First-principles data

[DFT-r2SCAN] BaRhSn4 (Cmcm): total magnetic moment per atom = 0.00 μB per atom
[r²SCAN+rVV10] MnGa2Se4 (I-4): K0 = 42 GPa [experimental value: bulk modulus = 44 GPa (low-pressure tetragonal phase, high-pressure X-ray diffraction)]
[strained cells' levels (r²SCAN, without spin-orbit coupling)] AgHgSI (P212121): hole deformation potential = 1.2 eV
[DFT-r2SCAN] YRu2SiC (Cmcm): total magnetic moment per atom = 0.00 μB per atom
[r²SCANh] CsAg(NO3)2 (C2/m): calculated smallest direct gap = 4.10 eV, calculated Eg (with SOC) = 4.07 eV, crystallographic density Dx = 3.86 g/cm³, signed distance to the hull of all other phases (positive above) = -9 meV atom⁻¹
[DFT-HSE06] ZrGe2O6 (P-31m): calculated bandgap energy = 5.37 eV
[DFT-r2SCAN] langasite-type Sr3Ga3NbSi2O14: K0 = 104 GPa
[DFT-HSE06] ordered CuIn0.5Al0.5SeS (P1): Δn at 248 nm (HSE06 bands) = 0.173, refractive index n at 248 nm from the HSE06 band structure = 2.95